Formula	Space group	Case	Functional	Remark	Result	expt.
Al1 Ga2 P3	P3m1, no. 156	+1% strain applied along the [0001] axis	LDA	-	E$_{strained}$ − E$_{unstrained}$ 0.950 meV/atom; uniaxial stress (tension positive) 1.574 GPa	-
S2 Se2 Sn1 Zr1	-	isolated sheet	vdW-DF-cx	-	calculated energy band gap 0.0 eV	-
C1 N3 Nb4	R$\bar{3}$m, no. 166	shear strain of +1.5% between the [0001] and [1$\bar{1}$00] directions	PET-OMAD-S (machine-learned potential)	-	E$_{strained}$ − E$_{unstrained}$ 1.450 meV/atom; shear stress σ$_{s}$ 2.793 GPa	-
Al2 Ba1 O6 Zr1	P2$_{1}$/m, no. 11	at a pressure of 1.5 GPa	PBEsol	-	electron band mass 0.65 mₑ	-
O2 Os1 S2 Sr2	Imm2, no. 44	-	vdW-DF-C09	-	N(E) within ~0.2 eV of E$_{F}$ 0.355 states/eV per atom	-
Al4PSb3	Cmmm	-	rSCAN	doubtful: it includes the strain energy of another functional's geometry	formation energy from the elements 0.2 eV/atom	-
Co4 Ge1 Si3	R3, no. 146	shear strain of +2.25% between the [11$\bar{2}$0] and [0001] directions	PBE	-	E$_{strained}$ − E$_{unstrained}$ 1.787 meV/atom; shear stress σ$_{s}$ 2.264 GPa	-
Ge2 O5 Sb2	P$\bar{3}$m1, no. 164	-	rev-vdW-DF2	-	mean atomic volume 15 Å^3/atom	-
Fe2Pd3	I4/mmm	-	EAM (force field)	doubtful: it relaxed to a cell whose proportions differ from the given one's by over 8%	mean atomic volume 13 Å^3/atom	-
Ba1 Zn2	Imma, no. 74	under biaxial strain of -1% in the (001) plane	PBE	-	mean atomic volume 29 Å^3/atom	-
zinc-blende gallium monoarsenide	-	under biaxial strain of +1.5% in the (001) plane	Tersoff (force field)	-	mean atomic volume 23 Å^3/atom	unstrained GaAs (F-43m): volume 22.59 Å³/atom (diffraction)
C1 Hf1 N1 Nb1	P4/mmm, no. 123	-	PBE	-	theoretical density 10.69 g/cm^3; mean nearest-neighbor separation 2.252 angstrom; unit-cell parameter a 3.184 angstrom; unit-cell parameter c 4.555 angstrom; mean distance d$_{avg}$ of the 6 nearest atoms from the Hf site 2.260 angstrom	-
Al1 Tc2	I4/mmm, no. 139	-2.25% strain applied along the [001] axis	PBE	-	N(E) within ~0.2 eV of E$_{F}$ 0.547 states/eV per atom; ⟨v$_{F}$⟩ 4.401 10⁵ m/s	-
cubic titanous fluoride	-	-	PBEsol	-	theoretical density 2.923 g/cm^3; mean nearest-neighbor separation 1.953 angstrom; unit-cell parameter a 3.906 angstrom; mean distance d$_{avg}$ of the 6 nearest atoms from the Ti site 1.953 angstrom	TiF3 (R-3c): density 3 g/cm³ (powder)
TaW2N3	P-6m2	-1% biaxial strain in the (0001) plane	PBE	-	N(E) within ~0.2 eV of E$_{F}$ 0.420 states/eV per atom; E$_{strained}$ − E$_{unstrained}$ 4.740 meV/atom; average in-plane normal stress (+ tensile, − compressive) -6.978 GPa	-
Ba2 O3 Sr1	P$\bar{3}$m1, no. 164	at a pressure of 2 GPa	PBE	-	low-frequency dielectric constant 36	-
La2 O6 Ru1 Ti1	P4/mmm, no. 123	-	CHGNet 0.3.0 (machine-learned potential)	without LO-TO splitting	top zone-centre optical mode 660 cm⁻¹	-
Be3 Cd3 S5 Se1	P3m1, no. 156	-1% strain applied along the [0001] axis	r²SCAN	-	electron band mass 0.27 mₑ	-
C2 In1 Mn6 Zn1	P4/mmm, no. 123	-	MACE-MPA-0 (machine-learned potential)	-	mean atomic volume 12 Å^3/atom	-
Ge1 O8 Si2 Sn1	Cmmm, no. 65	-	SCAN	-	electron band mass 0.30 mₑ	-
MgSnZn4O6	P3m1	-	PBEsol	doubtful: it includes the strain energy of another functional's geometry	formation energy from the elements -1.6 eV/atom	-
C5 Si5 Sn1 Ta1	P3, no. 143	-	PET-OMat-S (machine-learned potential)	-	bulk modulus K 167 GPa	-
HCl	I4mm	at 4 GPa	LDA	-	calculated energy band gap 3.5 eV	-
K4AgAuSbAs	Cm	+0.75% biaxial strain in the (001) plane	PBEsol	-	unit-cell parameter a 7.938 angstrom; lattice constant b 10.27 angstrom; unit-cell parameter c 6.123 angstrom; theoretical density 4.379 g/cm^3; mean nearest-neighbor separation 2.994 angstrom; minimum distance from Ag to its nearest neighbors 2.527 angstrom	-
F10 Fe1 Mn1 Zn2	P2$_{1}$/c, no. 14	-	PBE+U	-	unit-cell parameter a 7.821 angstrom; lattice constant b 6.140 angstrom; unit-cell parameter c 8.587 angstrom; β (conventional cell) 116.3 deg	-
Co1 F6 K2 Pd1	P4/mmm, no. 123	with the lattice vectors of K$_{2}$CoNiF$_{6}$	PBEsol	doubtful: a missing or small moment may come from starting with too little spin, or none	mean distance d$_{avg}$ of the 6 nearest atoms from the Pd site 2.010 angstrom	-
B2 cobalt monoaluminide	Pm$\bar{3}$m, no. 221	-	PBE	-	mean atomic volume 12 Å^3/atom	-
zirconium oxide (ZrO$_{2}$)	Pca2$_{1}$, no. 29	under biaxial strain of +0.5% in the (001) plane	PBEsol	without LO-TO splitting	top zone-centre optical mode 705 cm⁻¹	unstrained ZrO2 (monoclinic, P21/c): highest zone-centre phonon 757 cm⁻¹ (highest Raman-active mode, Raman spectroscopy)
Ge2 Hg3 Mg1 Se8	C2, no. 5	ε$_{biax}$ = +1.6% in the (001) plane, all other strains zero	HSE06	-	calculated energy band gap 1.3 eV	-
orthorhombic tridymite (SiO2)	C2221	+2% biaxial strain in the (001) plane	r²SCAN	-	calculated minimum direct energy gap 6.247 eV	unstrained SiO2 (P42/mnm): optical gap 8.75 eV (single crystal, 290 K, optical absorption threshold)
Co1 Fe1 Ni2	R$\bar{3}$m, no. 166	under biaxial strain of -0.5% in the (0001) plane	AM05	-	magnetization M 1.3 μB/atom	-
Ge3 Si5	Cm, no. 8	-0.75% strain applied along the [100] axis	PET-OMat-S (machine-learned potential)	-	frequency of the lowest Γ-point optical mode (negative values denote imaginary frequencies) 78.00 cm⁻¹	-